BaYSi4N7 (P63mc): calculated and measured properties

Band gap. Calculations give 3.47 eV with r2SCAN+rVV10, 3.45 eV with r2SCAN and 4.24 eV with HSE06. Experiment gives 4.9 eV (optical gap, for creating an exciton, at an unstated temperature, by diffuse reflectance).

Volume. Calculations give 12 Å³/atom with r2SCAN+rVV10, 11.99 Å³/atom with HSE06 and 12.07 Å³/atom with r2SCAN. Experiment gives 11.84 Å³/atom (diffraction).

Density. Calculations give 4.62 g/cm³ with r2SCAN, 4.65 g/cm³ with HSE06 and 4.65 g/cm³ with r2SCAN+rVV10. Measurements give 4.634 g/cm³ (powder, from X-ray cell).